Computed values

Q: What does DFT (PBEsol) give for the (110) surface of cubic BAs in F-43m (22.0 Å film)?
A: The theoretical minimum direct band gap is 1.391 eV.
Measurements on bulk BAs (zinc blende, F-43m) find a smallest direct gap of 4.12 eV (300 K, spectroscopic ellipsometry).

Task: estimate the HSE06 hybrid DFT result for the (010) facet of O4ScY in Cm (8.9 Å thick layer).
Answer: theoretical minimum direct band gap 3.980 eV

Q: What does HISS give for the (001) surface of NaCuZrTe3 in Pnma (16.3 Å film)?
A: The theoretical minimum direct band gap is 1.092 eV.

Task: estimate the DFT (PBEsol) result for Cu2SiTe3 in Cc.
Answer: theoretical minimum direct band gap 0.244 eV

Q: What does HISS give for BaLaNO in Pca21?
A: The theoretical minimum direct band gap is 2.479 eV.

Task: estimate the HISS result for the (010) facet of Al2As5B2In in Cm (7.5 Å thick layer).
Answer: theoretical minimum direct band gap 1.795 eV

Task: estimate the HISS+SOC result for the (010) facet of ordered CdS0.75Te0.25 in Cm (10.6 Å thick layer).
Answer: theoretical minimum direct band gap 2.614 eV

Q: What does r²SCAN+D3(BJ) give for the (010) facet of CuSSb in Pnma (5.9 Å thick layer)?
A: The theoretical minimum direct band gap is 0.710 eV.

Task: estimate the BEEF-vdW result for the (100) facet of InO4P in I-4 (7.8 Å thick layer).
Answer: theoretical minimum direct band gap 3.493 eV

Q: What does HSE06+D3 give for a freestanding sheet of Br2FY in P63/mmc (number of layers: 3)?
A: The theoretical minimum direct band gap is 5.191 eV.

Task: estimate the r2SCAN meta-GGA result for the (11-20) facet of CoCuS2 in R-3m (8.3 Å thick layer).
Answer: theoretical minimum direct band gap 0.332 eV

Q: What does HSEsol give for the (010) facet of Be2HgS4Zn in Cm (9.2 Å thick layer)?
A: The theoretical minimum direct band gap is 3.116 eV.

Q: What does HISS+SOC give for the (11-20) facet of AuBa2P in R3m (6.8 Å thick layer)?
A: The theoretical minimum direct band gap is 1.232 eV.

Task: estimate the HSE06 hybrid DFT result for the (010) surface of In2AlAs2Sb in Cm (8.6 Å film).
Answer: theoretical minimum direct band gap 1.727 eV

Q: What does HSE06 hybrid DFT give for the (11-20) facet of AuLaO in R-3m (10.1 Å thick layer)?
A: The theoretical minimum direct band gap is 1.451 eV.

Q: What does HSE06+D3(BJ) give for Bi2Cu2O2SSe in P4mm?
A: The theoretical minimum direct band gap is 1.490 eV and the directionally averaged hole effective mass (harmonic mean) is 0.598 m₀.
Experiment gives BiCuOS0.5Se0.5 (alloy, P4/nmm) a band gap of 0.89 eV (infrared diffuse reflectance).